Computed values

DFT-LDA run on TiW (Cmmm), (001) in-plane biaxial strain of -2% finished: mean density of states in a window of roughly ±0.2 eV centred on E_F = 1.406 states/eV per atom, Fermi velocity averaged over the Fermi surface = 4.076 10⁵ m/s
PBE+D3(BJ) run on SnGe5N8 (R-3m), (11-20) plane strained biaxially by -2.4%, remaining dimensions unchanged (remark: doubtful) finished: harmonic average of the effective mass of holes over crystal directions = 0.994 m_0
SevenNet-l3i5+D3(BJ) (machine-learned potential) run on Cu2InAlO4 (P-3m1), P = 3 GPa finished: volume = 11.6 A^3/atom
DFT-LDA run on wurtzite GaN (P63mc) finished: Voigt–Reuss–Hill shear modulus = 109.8 GPa, Hill Young's modulus E_H = 278.1 GPa, single-crystal elastic constant C11 = 355.9 GPa, single-crystal elastic constant C12 = 135.4 GPa, single-crystal elastic constant C13 = 100.4 GPa [observed: shear modulus 120 GPa (isotropic average), Young's modulus 287 GPa (wurtzite), C11 390 GPa (298 K), C12 145 GPa (wurtzite, single crystal, bulk), C13 106 GPa (single crystal, 300 K)]
DFT (r2SCAN) run on Pt4GeSi (C2/m) finished: mean density of states in a window of roughly ±0.2 eV centred on E_F = 0.240 states/eV per atom
GFN1-xTB (tight binding) run on GaAlP2 (Pmc21), +1.2% axial strain in the [001] direction finished: volume = 22.1 A^3/atom
DFT (PBE) run on WGe (Pmma) finished: formation energy per atom = 0.51 eV per atom
PET-OMat-S (machine-learned potential) run on MnZn (Pm-3m) finished: Voigt–Reuss–Hill shear modulus = 30.19 GPa, Hill Young's modulus E_H = 81.05 GPa, single-crystal elastic constant C11 = 86.91 GPa, single-crystal elastic constant C12 = 85.06 GPa, single-crystal elastic constant C44 = 96.22 GPa, Poisson's ratio (Voigt–Reuss–Hill average) = 0.342
DFT (PBE) run on Sr2TiZrO6 (P4mm) (remark: doubtful: it includes the strain energy of another functional's geometry) finished: formation energy per atom = -3.16 eV per atom
DFT (PBEsol) run on W2S3Se, two-dimensional structure, at the lattice parameters of Ti2S3Se finished: average nearest-neighbor distance = 2.448 Å, vertical distance between the top and bottom atoms = 3.189 Å, average distance from the W site to its 6 nearest neighbors = 2.463 Å
GFN1-xTB (tight binding) run on 15R-SiC, (0001) in-plane biaxial strain of -1.5% finished: volume = 11.0 A^3/atom [observed: unstrained SiC (P3m1): volume 10.34 Å³/atom (diffraction)]
DFT (PBEsol) run on RuFeBr6, two-dimensional structure, +0.8% in-plane biaxial strain (remark: doubtful) finished: net magnetization = 0.47 Bohr magnetons per atom
DFT (PBE) run on rock-salt CdS (Fm-3m) finished: formation energy per atom = -0.50 eV per atom [observed: CdS (P63mc): formation enthalpy -144 kJ/mol (298 K)]
DFT (PBEsol) run on BaSrTi2O6 (P4/mmm) finished: lowest q = 0 optical phonon frequency ν_opt (minus sign if imaginary) = -142.2 cm⁻¹
DFT (r2SCAN) run on ZrN (Fm-3m), at the lattice parameters of NbN finished: average nearest-neighbor distance = 2.205 Å, average distance from the Zr site to its 6 nearest neighbors = 2.205 Å
hybrid DFT (HSE06) run on zinc-blende InP, -1% axial strain in the [110] direction finished: theoretical bandgap = 1.20 eV [observed: unstrained InP (zinc blende, F-43m): band gap 1.34 eV (300 K)]
MACE-MPA-0 (machine-learned potential) run on NbZrO4 (P-4m2) finished: formation energy per atom = -2.95 eV per atom
DFT (PBEsol) run on Rb2NaBiF6 (P4/mmm), at the lattice parameters of Cs2NaBiF6 finished: average nearest-neighbor distance = 2.373 Å, average distance from the Rb site to its 17 nearest neighbors = 3.415 Å
DFT (PBE) run on NaZnSn (P63/mmc) finished: volume = 23.2 A^3/atom
DFT (r2SCAN) run on TaMoSeTe3, two-dimensional structure, +2% in-plane uniaxial strain perpendicular to the shortest lattice vector finished: lattice parameter along the a axis = 3.569 Å, b = 6.321 Å, average nearest-neighbor distance = 2.666 Å, vertical distance between the top and bottom atoms = 3.672 Å, minimum distance from Ta to its nearest neighbors = 2.549 Å, largest Ta–ligand distance in the first coordination shell = 2.796 Å
DFT (PBEsol) run on TaNbSb2 (Cc) finished: formation energy per atom = -0.11 eV per atom
MACE-MPA-0 (machine-learned potential) run on PbSrTi2O6 (P4mm) finished: volume = 12.6 A^3/atom
revPBE run on Zn2SSe (R3m), +0.8% axial strain in the [0001] direction finished: theoretical lowest direct band-gap energy E_dir = 1.610 eV
DFT (r2SCAN) run on GeSiO4 (I41/amd), at the lattice parameters of HfSiO4 finished: electron effective mass m* = 0.18 m_0
GW (G₀W₀@PBE) run on cuprite Cu2O, -3% axial strain in the [111] direction (remark: doubtful: the result may have an error that comes from the set-up or the analysis) finished: theoretical lowest direct band-gap energy E_dir = 1.045 eV [observed: unstrained Cu2O (Pn-3m): band gap 2.1 eV (298 K)]
AM05 run on BaZnSe2 (P3m1), at 1 GPa finished: theoretical lowest direct band-gap energy E_dir = 1.130 eV
DFT (PBE) run on Mg2Cd2HgTe5 (P3m1) finished: volume = 35.7 A^3/atom
DFT (PBE) run on Sc2AlN3 (P-3m1), +2.4% uniaxial strain along [0001], other dimensions held finished: theoretical lowest direct band-gap energy E_dir = 1.782 eV
LDA (VWN) run on LuGaPb (Imma) finished: mean density of states in a window of roughly ±0.2 eV centred on E_F = 0.586 states/eV per atom
PBEsol+D3 run on InGaP2 (P3m1) finished: lowest q = 0 optical phonon frequency ν_opt (minus sign if imaginary) = 55.84 cm⁻¹
MS2 run on Ba2Hf2P3Cl3 (P-6m2) finished: mean density of states in a window of roughly ±0.2 eV centred on E_F = 0.257 states/eV per atom
DFT (PBE) run on Ni3Cu3Sn2 (R-3m), at 5 GPa finished: volume = 13.3 A^3/atom